rock-salt CaTe | hybrid DFT (HSE06) | calculated band gap 2.28 eV; vs experiment: optical gap = 4.1 eV
orthorhombic ZrTi<sub>3</sub>S<sub>5</sub>O<sub>3</sub> (space group No. 38) | MACE-MPA-0+D3(BJ) (machine-learned potential) | highest zone-centre vibration of the computed cell 639.5 cm⁻¹
MoP (space group P3m1), Te substituting for P, 1 in 18 | DFT-PBE | density of states within about 0.4 eV of the Fermi level 0.406 states/eV per atom
PbSiAsSb (space group R3m), sheet, 1 layer | DFT (LDA) | calculated smallest direct gap 1.010 eV
trigonal Au<sub>3</sub>In<sub>2</sub>Ga<sub>4</sub> (space group No. 164) | DFT-PBEsol | density of states within about 0.4 eV of the Fermi level 0.317 states/eV per atom
InAlO3 (space group P63/mmc), (10-10) surface, 8.5 Å film | DFT-PBEsol | surface energy 1.06 J/m²
trigonal BeZn<sub>3</sub>S<sub>3</sub>Se (space group No. 156), (11-20) surface plane, 5.6 Å thin film | HSE03 | calculated band gap 3.46 eV
tetragonal Mn<sub>2</sub>ZnAl (space group No. 123) | DFT-PBEsol | volume 12.8 Å³ per atom